Simulation summary

Ga2RuNi [Fm-3m]
functional: DFT-r2SCAN
electrons per atom (filled shells, Ga 4p): 2.2
band centre from the Fermi level (filled shells, Ga 4p): -4.85 eV

RhPt3Bi4 [P2/m]
functional: DFT-r2SCAN
states at the Fermi level per eV per atom of its element (Rh 4d): 0.57
states at the Fermi level per eV per atom of its element (Pt 5d): 0.30
states at the Fermi level per eV per atom of its element (Bi 6s): 0.055
states at the Fermi level per eV per atom of its element (Bi 6p): 0.39

RhGaCa2O5 [Cmc2_1]
functional: DFT-r2SCAN
field gradient Vzz (Ga): -6.05 ×10²¹ V/m²
field gradient's asymmetry (Ga): 0.83
quadrupole coupling size (Ga): 25.0 MHz
highest NQR line (Ga): 13.8 MHz
field gradient Vzz (Rh): -2.36 ×10²¹ V/m²
field gradient's asymmetry (Rh): 0.17

UNaIBr4 [C2/m]
functional: r²SCAN+U
calculated least direct gap: 1.68 eV
calculated band gap with spin-orbit coupling: 1.50 eV

hexagonal LuH3
functional: DFT-r2SCAN
field gradient Vzz (Lu): 8.86 ×10²¹ V/m²
field gradient's asymmetry (Lu): 0.23
quadrupole coupling size (Lu): 748 MHz
highest NQR line (Lu): 159 MHz

CrIn2F6 [P-1]
functional: r²SCAN+U
mean electron effective mass: 1.00 m_e

Sc3PdC4 [Immm]
functional: DFT-r2SCAN
absorption of a small sphere in water (400 to 700 nm): 17 μm²/μm³
absorption of a small sphere in water (700 to 1350 nm): 7.4 μm²/μm³

Cd3Lu [Cmcm]
functional: DFT-r2SCAN
states at the Fermi level per eV per atom of its element (Lu 5d): 0.87
states at the Fermi level per eV per atom of its element (Lu 4f): 0.001
states at the Fermi level per eV per atom of its element (Cd 4d): 0.009

Na3CaB5O10 [P-1]
functional: DFT-r2SCAN
electrons per atom (filled shells, B 2p): 1.1
band centre from the valence band top (filled shells, B 2p): -4.93 eV
electrons per atom (filled shells, O 2p): 5.0
band centre from the valence band top (filled shells, O 2p): -2.86 eV

CuBr-IV
functional: r²SCAN+rVV10
volume: 21.3 Å³/atom
experiment: CuBr (F-43m): volume 23.09 Å³/atom (diffraction)

NaPuVF6 [P-31c]
functional: DFT-HSE06
calculated band gap: 2.70 eV

RuMn3Hf4 [P4/mmm]
functional: DFT-r2SCAN
shear modulus: 74.6 GPa
Young's modulus: 191 GPa
Poisson ratio: 0.28
density: 12.4 g/cm³
hydrostatic bulk modulus: 144 GPa
universal anisotropy index: 0.33

VPd12Al3 [P4/mmm]
functional: DFT-r2SCAN
formation energy: -0.54 eV/atom

ordered Cs0.5Na0.5SnI3 [R3], recoil-free γ-ray resonance absorption by tin-119
functional: r²SCAN+rVV10
mean isomer shift against CaSnO3 or SnO2: 3.89 mm/s

NpZn2RbCl8 [R-3]
functional: DFT-HSE06
calculated band gap: 3.88 eV

Ca2YMg5 [I4/mmm]
functional: DFT-r2SCAN
interband ε2 (0.5 eV): 60
interband ε2 (0.75 eV): 36
interband ε2 (1 eV): 31
interband ε2 (1.25 eV): 24
interband ε2 (1.5 eV): 21
interband ε2 (2 eV): 14

Zn17Dy2 [P6_3/mmc]
functional: DFT-r2SCAN
volume: 15.4 Å³/atom
experiment: volume 16.04 Å³/atom (diffraction)

Ru2TaY [Fm-3m]
functional: DFT-r2SCAN
interband ε2 (0.5 eV): 98
interband ε2 (0.75 eV): 59
interband ε2 (1 eV): 38
interband ε2 (1.25 eV): 35
interband ε2 (1.5 eV): 39
interband ε2 (2 eV): 19

Cu2PdCoSc4 [R-3m]
functional: DFT-r2SCAN
plasma frequency: 3.31 eV
rms Fermi velocity: 3.38 ×10⁵ m/s
resistivity times mean free path: 15.9 ×10⁻¹⁶ Ω m²
lowest plasma frequency: 2.70 eV
highest plasma frequency: 3.58 eV
resistivity times mean free path along best axis: 13.7 ×10⁻¹⁶ Ω m²

MgRh3Si7 [R-3c]
functional: DFT-r2SCAN
permittivity at 633 nm (ε1): 12
permittivity at 633 nm (ε2): 19

BiAu4Ag [P6/mmm]
functional: DFT-r2SCAN
electrons per atom (filled shells, Bi 6p): 3.3
band centre from the Fermi level (filled shells, Bi 6p): -3.90 eV

HgAs2S4 [C2/m]
functional: r²SCAN+rVV10 shifted to the HSE06 gap
refractive index at 589 nm (perpendicular to the ab plane): 3.36
refractive index at 589 nm (along a): 3.84
refractive index at 589 nm (along b): 4.28

protoamphibole Mg7Si8O22F2
functional: DFT-r2SCAN
electrons per atom (filled shells, Si 3p): 0.9
band centre from the valence band top (filled shells, Si 3p): -4.43 eV
electrons per atom (filled shells, O 2p): 5.3
band centre from the valence band top (filled shells, O 2p): -2.59 eV
electrons per atom (filled shells, F 2p): 5.8
band centre from the valence band top (filled shells, F 2p): -3.35 eV

Sn2In6RhLa2 [P4/mmm]
functional: DFT-r2SCAN
permittivity at 633 nm (ε1): -10
permittivity at 633 nm (ε2): 22

KCN [Pmmn]
functional: DFT-r2SCAN
distance to the next valence band: 0.18 eV

WZnN2 [P6_3/mmc]
functional: r²SCAN shifted to the HSE06 gap
refractive index at long wavelengths: 3.29
electronic permittivity: 10.8
refractive index at 589 nm: 3.64
birefringence at long wavelengths: 0.539
birefringence at 589 nm: 0.796
onset of direct absorption at 1 per μm: 2.38 eV

YScCu2 [P4/mmm]
functional: DFT-r2SCAN
colour CIELAB (L*): 70
colour CIELAB (a*): 3
colour CIELAB (b*): 10
colour CIELAB (C*): 11

Ga2Pr4O9 [P2_1/c]
functional: DFT-HSE06
remark: 4f levels left out
calculated least direct gap: 5.15 eV

Ga2Au3Ca2 [Cmcm]
functional: DFT-r2SCAN
states at Fermi level with spin-orbit coupling: 0.37 per eV per atom

HfCe2LiS5 [Cmc2_1]
functional: DFT-r2SCAN
volume: 21.0 Å³/atom

C10H8Ag3ClN2O4S2 [C2/c]
functional: DFT-HSE06
calculated band gap: 3.12 eV

SmNaTe2 [R-3m]
functional: r²SCAN+rVV10
shear modulus: 21.0 GPa
Young's modulus: 52.1 GPa
Poisson ratio: 0.24
density: 5.54 g/cm³
hydrostatic bulk modulus: 32.7 GPa
universal anisotropy index: 0.55